First-principles data

When C49 zirconium disilicide is calculated with PBE0 (remark: perhaps far from converged in the k-mesh), the elastic constant C33 is 322 GPa, the elastic constant C44 is 117 GPa and the elastic constant C66 is 123 GPa.

When europium hexaboride (EuB6) (Pm-3m) is calculated with AM05, the spin moment of Eu is 6.62 μB.

We ran revPBE+D3 on corundum-type titanium(III) oxide (R-3c) and found that its net moment is 0.0 μB/atom.

When thallium chloride (TlCl) (Pm-3m) (cell and ions relaxed in r2SCAN+rVV10) is calculated with an optimally tuned hybrid with spin-orbit coupling, the theoretical band gap is 2.9 eV. Experimentally, it has a band gap of 3.2 eV (single crystal, luminescence excitation spectra).

We ran r2SCAN0 on BaLa2In2Se7 (Pbam) (cell and ions relaxed in r2SCAN+rVV10) and found that its theoretical band gap is 2.4 eV.

We ran r2SCANh on KTP-type rubidium titanyl phosphate and found that its bulk modulus is 92 GPa.

When Tl-2212 (Tl-2212) is calculated with BLYP, the volume is 16 Å³/atom. In the lab, it shows a volume of 14.52 Å³/atom (diffraction).

We ran rev-vdW-DF2 on Ru2MnGe (Fm-3m) and found that its energy of formation is -0.2 eV/atom.

When Ba2Cu3O4Cl2 (I4/mmm) is calculated with rVV10, the spin moment of Cu is 0.45 μB. In experiments on Ba2Cu3O4Cl2 (I4/mmm), the ordered moment is 0.58 μB (for Cu, 5 K, neutron powder diffraction).

When PbFeO(BO3) (Pnma) is calculated with r2SCAN0, Reuss's bound, as under hydrostatic pressure, the bulk modulus is 69 GPa.

We ran vdW-DF-cx on chalcopyrite lithium gallium telluride (I-42d) and found that its lattice constant a is 6.354 Å and its lattice constant c is 11.800 Å. As measured, it has a = 6.338, c = 11.701 Å (chalcopyrite, 300 K, powder XRD).

We ran MS2 on thorium oxyselenide (ThOSe) (P4/nmm) and found that its volume is 19 Å³/atom. Experiment gives it a volume of 19.10 Å³/atom (diffraction).